Experimentally, ScAlO3 (orthorhombic perovskite, Pnma) has a bulk modulus of 232 GPa (298 K). At the PBE level, ScAlO3 (scandium aluminate) (P4/mbm) shows a bulk modulus of 198 GPa.
According to PET-OMat-S (machine-learned potential), GeSi4C5 (I-4m2) has a bulk modulus of 199 GPa.
According to PET-OMAD-S (machine-learned potential), NbSiC2 (R3m) has a bulk modulus of 196 GPa.
At the PET-MAD-S 1.6 (machine-learned potential) level, PdZnAl6 (Pmmm) shows a bulk modulus of 94 GPa.
According to SevenNet-l3i5 (machine-learned potential), Ga4P3Sb (Amm2) has a bulk modulus of 61 GPa.
At the PET-OMat-S (machine-learned potential) level, ZrSiC2 (P3m1) shows a bulk modulus of 155 GPa.
At the MACE-MPA-0+D3(BJ) (machine-learned potential) level, Lu2InGaSe6 (P-6m2) shows a bulk modulus of 61 GPa.
As measured, Bi2SeTe2 (alloy, R-3m) has a bulk modulus of 38.3 GPa (synchrotron powder diffraction). According to PET-OMAD-S+D3(BJ) (machine-learned potential), Bi2SeTe2 (R3m) has a bulk modulus of 47 GPa.
At the PBE level, Al4As3Sb (Pmm2) shows a bulk modulus of 62 GPa.
According to SevenNet-l3i5 (machine-learned potential), AgO (silver(II) oxide) (P42/mmc) has a bulk modulus of 107 GPa.
In the lab, unstrained CdS (P63mc) shows a bulk modulus of 62 GPa. At the PET-OMat-S+D3(BJ) (machine-learned potential) level, CdS (cadmium sulfide) (F-43m) (at the lattice parameters of CdSe) shows a bulk modulus of 30 GPa.
At the SevenNet-0 (machine-learned potential) level, Hf2Nb2CrN5 (R3m) shows a bulk modulus of 249 GPa.
As measured, InN (wurtzite, P63mc) has a bulk modulus of 125 GPa (X-ray diffraction). At the PBE level, InN (F-43m) shows a bulk modulus of 121 GPa.
At the PBE level, Sr2TiPbO6 (P4/mmm) shows a bulk modulus of 133 GPa.
In the lab, Ag (Fm-3m) shows a bulk modulus of 104 GPa (fcc, 293 K, adiabatic). At the GFN1-xTB (tight binding) level, fcc silver shows a bulk modulus of 113 GPa.
At the PBEsol level, In2Te5 (I4/m) shows a bulk modulus of 20 GPa.
At the MACE-MPA-0 (machine-learned potential) level, ScGa2AlO6 (R3) shows a bulk modulus of 191 GPa.
In experiments on MgO (phase not stated), the bulk modulus is 160 GPa (single crystal, adiabatic, Birch-Murnaghan fit, shock-wave Hugoniot). At the rigid-ion Morse (force field) level, wurtzite magnesium oxide (P63mc) shows a bulk modulus of 115 GPa.
At the LDA level, ScPdSb (F-43m) (at the lattice parameters of ScNiSb) shows a bulk modulus of 210 GPa.
According to optB88-vdW, ZrHfN2 (P4/mmm) has a bulk modulus of 252 GPa.
At the SevenNet-0 (machine-learned potential) level, MnFePt (P3m1) (remark: not the ground state) shows a bulk modulus of 250 GPa.
According to PBE, Sc2InAlO6 (R3) has a bulk modulus of 174 GPa.
Measurements on Ti (α (hcp), P63/mmc) find a bulk modulus of 108.4 GPa (293 K). At the PBEsol level, face-centered cubic titanium shows a bulk modulus of 115 GPa.
At the MACE-MPA-0 (machine-learned potential) level, PtPdNi2Ge4 (Pm) shows a bulk modulus of 124 GPa.